Simulation summary

crystal & symmetry & system & experiment & theory & result \\
\hline
MgLaLuSiO6 & R3 & - & - & DFT-r2SCAN & mean electronic relative permittivity 4.064; long-wavelength refractive index (mean over directions) 2.016; birefringence (extraordinary less ordinary index) -0.029 \\
Pd1 Ti4 & No. 139 & - & - & DFT-HSE06 & density of states within about 0.2 eV of the Fermi level 0.863 states/eV per atom \\
Ag2InSn & Amm2 & - & - & DFT-PBEsol & density of states within about 0.2 eV of the Fermi level 0.323 states/eV per atom; mean Fermi velocity 9.838 10⁵ m/s; shear modulus (Hill average) 18.92 GPa; Young's modulus (Hill average) 52.25 GPa; Drude plasma energy (mean over directions) 6.850 eV; resistivity times mean free path, ρλ (mean over directions) 11.91 10⁻¹⁶ Ω m² \\
Ge5 Pb1 & No. 44 & - & - & DFT (LDA) & volume 24 Å³/atom \\
chalcopyrite AgInS2 & I-42d & +2% uniaxial strain along [100] & unstrained AgInS2 (I-42d): volume 24.16 Å³/atom (diffraction) & HISS & volume 25 Å³/atom \\
Ga4 S2 Se1 Te1 & No. 8 & under biaxial strain of +2% in the (100) plane, other dimensions fixed & - & rVV10 & lowest optical phonon at the zone centre (negative if imaginary) 55.17 cm⁻¹ \\
Cs2 Hg1 Pb1 Se4 & No. 82 & - & - & DFT-r2SCAN & hole mass (harmonic mean over directions) 0.631 m_e \\
Ga2 Y1 Zn2 & No. 139 & at 1.5 GPa & - & DFT-HSE06 & lowest optical phonon at the zone centre (negative if imaginary) 84.53 cm⁻¹ \\